Simulation summary

KCoO2 (I-4), -0.75% biaxial strain in the (001) plane | PBE | net magnetization 0.00 μ_B/atom
CsCl-type LaIn | LDA (remark: without LO-TO splitting) | highest phonon wavenumber at q = 0 (without LO–TO splitting) 106 1/cm
ordered Mg0.75Zn0.25O (Cmmm) | HSE06@PBE | calculated Eg 5.29 eV
TaAl (P-6m2) | PET-OMat-S (machine-learned potential) | V/N 17.2 Å³/atom
ordered Sc0.4In0.4Ga0.2N (R3m), under biaxial strain of +1% in the (0001) plane, other dimensions fixed | PBEsol | mean NN distance 2.247 Å | shortest bond length from N to its first coordination sphere 2.190 Å | longest N bond length in the first coordination shell 2.333 Å
Ir2B3C (Pmn21) | PET-OMat-S (machine-learned potential) | ΔHf 0.13 eV per atom
beta-sodium disulfide, +1% isotropic strain within the (0001) plane | PBE+D3(BJ) | V/N 21.4 Å³/atom; vs observed: unstrained NaS (R-3m): volume = 26.23 Å³/atom (diffraction)
EuNb2O6 (P4/mmm), uniaxially strained by +1% along [001] | PBEsol | average transverse strain -0.271 %
PtSe2 (P63/mmc) | vdW-DF-cx | ΔHf 0.06 eV per atom
rhombohedral antimony selenide (R-3m) | r²SCAN+D3(BJ) | V/N 27.0 Å³/atom; vs observed: Sb2Se3 (Pnma): volume = 26.92 Å³/atom (diffraction)
K2CoPdF6 (P4/mmm) | PBEsol (remark: doubtful: a missing or small moment may come from starting with too little spin, or none) | average DOS within approximately ±0.2 eV of the Fermi level 0.715 states/eV per atom | spin polarization P close to the Fermi level -73.60 %
manganese disulfide (Pa-3) | revPBE | average DOS within approximately ±0.4 eV of the Fermi level 0.512 states/eV per atom | spin polarization P close to the Fermi level -94.77 % | maximum local spin moment 1.077 μ_B; vs observed: MnS2 (pyrite, Pa-3): ordered moment = 5 μB (for Mn)
GeS, sheet | LDA (remark: doubtful: it relaxed to a cell whose proportions differ from the given one's by over 8%) | ionisation energy 4.77 eV
AlB5N3P3 (Cm), -1.6% isotropic strain within the (001) plane | PBE+D3(BJ) | lattice constant a 12.60 Å | lattice parameter b 2.881 Å | lattice constant c 9.033 Å | theoretical density 2.584 g/cm³ | mean NN distance 1.606 Å | shortest bond length from B to its first coordination sphere 1.396 Å
MoCo (P4/mmm) | r2SCAN | V/N 13.2 Å³/atom
SrZnH2F2 (Cmmm) | PBEsol | calculated Eg 0.58 eV
Sr2MgGe2O7 melilite, uniaxially strained by +1% along [001] | rSCAN | me* 0.42 m_0
Rb4Pd3Ni3S8 (C2), +1% biaxial strain in the (001) plane | r²SCAN+rVV10 | hole effective mass (harmonic mean over directions) 2.493 m_0 | strain-induced change in total energy 0.661 meV/atom | average in-plane stress (σxx + σyy)/2 (tensile > 0) 0.458 GPa
ZnAl2CGe (P3m1) | PET-OMAD-S (machine-learned potential) (remark: doubtful: it relaxed to a cell whose proportions differ from the given one's by over 8%) | V/N 16.0 Å³/atom
Mg2HfPbO6 (Amm2) | LDA | me* 0.41 m_0
MoNbN2 (P-6m2) | PW91 | average DOS within approximately ±0.2 eV of the Fermi level 0.452 states/eV per atom | average Fermi velocity 3.963 10⁵ m/s
LaYNi2O6 (P4/mmm) | PBE | ΔHf -2.06 eV per atom
Ga2NP (P-6m2) | RPBE (remark: doubtful) | average DOS within approximately ±0.2 eV of the Fermi level 0.057 states/eV per atom
ordered Ta0.5Nb0.5C (P4/mmm), under 10 GPa pressure | WC | average DOS within approximately ±0.2 eV of the Fermi level 0.329 states/eV per atom | average Fermi velocity 8.709 10⁵ m/s
AgCuAl2 (Pmm2) | r2SCAN | lattice constant a 2.864 Å | lattice parameter b 4.216 Å | lattice constant c 4.920 Å | theoretical density 6.299 g/cm³ | mean NN distance 2.657 Å | shortest bond length from Ag to its first coordination sphere 2.697 Å
Ta2Hf2CN3 (P-6m2) | PBE | V/N 11.5 Å³/atom
InGaAlN3 (Cm), -1.2% biaxial strain in the (010) plane | PET-OMat-S (machine-learned potential) | V/N 12.5 Å³/atom
Ru2AsSi (Fm-3m) | LDA (remark: doubtful) | average DOS within approximately ±0.2 eV of the Fermi level 0.588 states/eV per atom | average Fermi velocity 4.844 10⁵ m/s
Ta2ZrN3 (P-6m2) | LDA (VWN) | average DOS within approximately ±0.4 eV of the Fermi level 0.371 states/eV per atom
Ba3Ti2SnO9 (Cmmm), +2% isotropic strain within the (001) plane | PBE | lattice constant a 5.885 Å | lattice parameter b 17.66 Å | lattice constant c 4.041 Å | theoretical density 6.093 g/cm³ | mean NN distance 2.195 Å | shortest bond length from O to its first coordination sphere 2.018 Å
cubic SrTiO3 (Pm-3m), started as Pm-3m | SevenNet-l3i5 (machine-learned potential) | ΔHf -3.14 eV per atom; vs observed: formation enthalpy = -397 kcal/mol (perovskite, 298 K)
Ba3HfTi2O9 (Cmmm), uniaxially strained by -2% along [100] | PBE | longest Hf bond length in the first coordination shell 2.091 Å | average transverse strain 0.473 %